Calculated properties

formula, space group, theory, remark, enthalpy of formation [eV/atom], observed
TaMo₂N₃, R32, r²SCAN+SOC, -, -0.72, -
SrHN, I4mm, r2SCAN, -, -0.80, -
Zr₃RhPd₂Al₃, P6̄2m, r²SCAN-L, doubtful: it includes the strain energy of another functional's geometry, -0.76, -
AlInGaBSb₂As₂, Pm, rev-vdW-DF2, doubtful: it includes the strain energy of another functional's geometry, 0.03, -
Mn₂SiSe₄, Cmmm, PBEsol, -, -0.34, -
InTi₂C, R3m, HSE06, -, -0.79, -
ScTiCuGa, P4mm, HSE06, -, -0.34, -
c-Na₃SbS₄, -, PET-MAD-S 1.6+D3(BJ) (machine-learned potential), -, -1.03, -
PtSi, P4/nmm, MS1, -, -0.57, PtSi (Pnma): formation enthalpy = -120 kJ/mol (298.15 K)
Cd₂Sn₂SeTe₃, R3m, PBEsol, -, -0.33, -
Mg2Y3Zn, P-3m1, optB86b-vdW, -, -0.17, -
ZnAu2Al, P4/mmm, LDA, -, -0.30, -
Ag₂InBS₄, I4̄, PET-OMat-S (machine-learned potential), -, -0.35, -
Zr₂RuAl₃, R3̄m, LDA, -, -0.60, -
Ni₄HgSb, C2/m, LDA, -, 0.02, -
Rb₃ICl₂F₆, C2/m, r2SCAN, -, -1.89, -
In₂GaAlSb₃P, P1, r2SCAN, -, -0.28, -
HfZrGe₂As₂, P4mm, RPA@r²SCAN, doubtful: it includes the strain energy of another functional's geometry, -0.73, -
Ba₃SiO₅, I4/mcm, r2SCAN, -, -3.16, -
BAl3P3Sb, Amm2, HSE06, -, -0.39, -
Zr₄CN₃, P3̄m1, HSE06, doubtful: it includes the strain energy of another functional's geometry, -1.56, -
Pd5InP, P4/mmm, PET-OMat-S (machine-learned potential), -, -0.56, -
Mg2Hg2ZnSe5, R3m, r2SCAN, -, -0.83, -
TlAlS₂, I4̄m2, RPA@r²SCAN, -, -1.12, -